Calculated properties

| Formula | Symmetry | Case | measured | Method | Remark | Result |
|---|---|---|---|---|---|---|
| trigonal GeSi5 | P3m1, trigonal | - | - | Tersoff (force field) | - | frequency of the lowest Γ-point optical mode (negative values denote imaginary frequencies) 116.6 cm^-1 |
| InScN2 | P3m1 | - | - | MACE-MPA-0 (machine-learned potential) | - | frequency of the lowest Γ-point optical mode (negative values denote imaginary frequencies) 113.3 cm^-1 |
| trigonal Sc2GaN3 | P-3m1, trigonal | -1.6% strain applied along the [11-20] axis | - | PET-MAD-S 1.6 (machine-learned potential) | - | frequency of the lowest Γ-point optical mode (negative values denote imaginary frequencies) 96.79 cm^-1 |
| BeO | P42/mnm | -2% biaxial strain in the (001) plane | unstrained BeO (wurtzite, P63mc): electronic permittivity 3 | PBE | - | frequency of the lowest Γ-point optical mode (negative values denote imaginary frequencies) 177.8 cm^-1; average high-frequency dielectric constant 3.021 |
| tetragonal ordered ZnSe0.5Te0.5 | P-4m2, tetragonal | - | - | PET-OMat-S (machine-learned potential) | - | frequency of the lowest Γ-point optical mode (negative values denote imaginary frequencies) 56.96 cm^-1 |
| tetragonal ordered CoGa0.5Al0.5 | P4/mmm, tetragonal | +2% strain applied along the [110] axis | - | PET-OMat-S (machine-learned potential) | - | frequency of the lowest Γ-point optical mode (negative values denote imaginary frequencies) 174.2 cm^-1 |
| Hf2GaAl | Cmmm | - | - | PBE | - | frequency of the lowest Γ-point optical mode (negative values denote imaginary frequencies) -91.12 cm^-1 |
| Cu3GaN | Pm-3m | - | - | PBEsol | - | frequency of the lowest Γ-point optical mode (negative values denote imaginary frequencies) -44.53 cm^-1 |
| InGaP2 | P3m1 | - | - | GFN1-xTB (tight binding) | - | frequency of the lowest Γ-point optical mode (negative values denote imaginary frequencies) 54.18 cm^-1 |
| GeSiO4 | Cmmm | - | - | PBE+D3(BJ) | - | frequency of the lowest Γ-point optical mode (negative values denote imaginary frequencies) 162.9 cm^-1 |
| SnS2 (tin disulfide) | - | sheet | - | MACE-MPA-0 (machine-learned potential) | - | frequency of the lowest Γ-point optical mode (negative values denote imaginary frequencies) 193.2 cm^-1 |
| orthorhombic Ga (gallium) | Cmce, orthorhombic | (001) plane strained biaxially by -1.2% | - | SevenNet-0 (machine-learned potential) | doubtful: it relaxed to a cell whose proportions differ from the given one's by over 8% | frequency of the lowest Γ-point optical mode (negative values denote imaginary frequencies) 57.78 cm^-1 |
| monoclinic SnSiGeO6 | P2, monoclinic | - | - | MACE-MPA-0 (machine-learned potential) | - | frequency of the lowest Γ-point optical mode (negative values denote imaginary frequencies) -97.54 cm^-1 |
| cubic perovskite RbZnF3 | Pm-3m | +0.5% biaxial strain in the (111) plane | unstrained RbZnF3 (Pm-3m): refractive index 1.508 (powder, at 589 nm, grain immersion) | PBE | - | frequency of the lowest Γ-point optical mode (negative values denote imaginary frequencies) 108.8 cm^-1; average high-frequency dielectric constant 2.501; n_avg (long-wavelength limit, mean over directions) 1.582; birefringence (ne − no) -0.001 |
| trigonal W2Mo | P-3m1, trigonal | - | - | EAM (force field) | - | frequency of the lowest Γ-point optical mode (negative values denote imaginary frequencies) 142.6 cm^-1 |
| cubic NaI (sodium iodide) | Fm-3m, cubic | -3% strain applied along the [111] axis | - | MACE-MPA-0 (machine-learned potential) | - | frequency of the lowest Γ-point optical mode (negative values denote imaginary frequencies) 98.60 cm^-1 |
| orthorhombic ordered Mg0.5Zn0.5O | Pmn21, orthorhombic | -1% strain applied along the [010] axis | - | rigid-ion Morse (force field) | - | frequency of the lowest Γ-point optical mode (negative values denote imaginary frequencies) 113.1 cm^-1 |
| LiCuS | P63/mmc | - | - | r2SCAN | - | frequency of the lowest Γ-point optical mode (negative values denote imaginary frequencies) 51.96 cm^-1; average high-frequency dielectric constant 7.095; n_avg (long-wavelength limit, mean over directions) 2.664 |
| InGa2Sb2As | Imm2 | on the lattice of InAl2Sb2As | - | PBEsol | - | frequency of the lowest Γ-point optical mode (negative values denote imaginary frequencies) 52.65 cm^-1 |
| NiClI | R3m | at 1 GPa | - | PBE+D3(BJ) | - | frequency of the lowest Γ-point optical mode (negative values denote imaginary frequencies) 112.2 cm^-1 |
| monoclinic SnPI | Cm, monoclinic | - | - | PET-MAD-S 1.6+D3(BJ) (machine-learned potential) | - | frequency of the lowest Γ-point optical mode (negative values denote imaginary frequencies) 25.51 cm^-1 |
| TeS2 | P43212 | - | - | PBE | - | frequency of the lowest Γ-point optical mode (negative values denote imaginary frequencies) 36.48 cm^-1 |
| fluorite-type lutetium dihydride | - | (001) plane strained biaxially by -1% | - | r2SCAN | doubtful | frequency of the lowest Γ-point optical mode (negative values denote imaginary frequencies) 965.3 cm^-1 |
| monoclinic HfNb5C3N3 | Cm, monoclinic | - | - | PET-OMAD-S (machine-learned potential) | - | frequency of the lowest Γ-point optical mode (negative values denote imaginary frequencies) 116.3 cm^-1 |